First-principles data

| Formula | Symmetry | Functional | E_form [eV/atom] | experimental value |
|---|---|---|---|---|
| BiTl5Se4 | C2/m, No. 12 | r²SCAN+rVV10 | -0.44 | - |
| BiNaCs2 | Cmcm, No. 63 | r²SCAN+rVV10 | -0.52 | - |
| LaGeI | P-3m1, No. 164 | r²SCAN+rVV10 | -1.29 | - |
| V32N3 | P2/m | r2SCAN | -0.29 | - |
| CuPd5Sc4 | P4/mmm, No. 123 | r2SCAN | -0.80 | - |
| Zn3Ag | Pmmn, No. 59 | r2SCAN | -0.04 | Zn3Ag (P63/mmc): formation enthalpy -21.8 kJ/mol, or -0.0564 eV/atom (298 K) |
| NpOCl4 | I4/m, No. 87 | r²SCAN+rVV10 | -1.94 | - |
| InAuY | P-62m, No. 189 | r2SCAN | -0.87 | - |
| CaMg9Pd3 | C2/m | r2SCAN | -0.37 | - |
| Ga3RhNi2 | P4/mmm, No. 123 | r2SCAN | -0.47 | - |
| YNi2Sb | P63/mmc | r2SCAN | -0.61 | - |
| MnBiKBr6 | P-31c, No. 163 | r²SCAN+U+rVV10 | -1.22 | - |
| spinel TiCrCuS4 | Imma, No. 74 | r2SCAN | -1.15 | - |
| Cu2Ti2GeSiAs2 | P-4m2, No. 115 | r2SCAN | -0.48 | - |
| Co2CuCl6 | C2/c, No. 15 | r²SCAN+U+rVV10 | -0.86 | - |
| C14H14CdN4S2 | P21/c, No. 14 | r²SCAN+rVV10 | -0.05 | - |
| HfK6F12 | R-3, No. 148 | r2SCAN | -2.96 | - |
| ZrSe3 | Cmcm, No. 63 | r²SCAN+rVV10 | -1.24 | - |
| TiLiCs2Cl6 | Immm, No. 71 | r²SCAN+U+rVV10 | -2.17 | - |
| Ga5PdSc6 | Cmmm, No. 65 | r2SCAN | -0.68 | - |
| Li2U3O20P4 | P-1, No. 2 | r2SCAN | -2.79 | - |
| Nb2V2GeSi | P4mm | r2SCAN | -0.60 | - |
| Zr4O5N2 | P1, No. 1 | r2SCAN | -3.13 | - |
| MoO3 | P63, No. 173 | r2SCAN | -2.02 | MoO3 (Pnma): formation enthalpy -745.3 kJ/mol (298 K, Kubaschewski thermochemical tables) |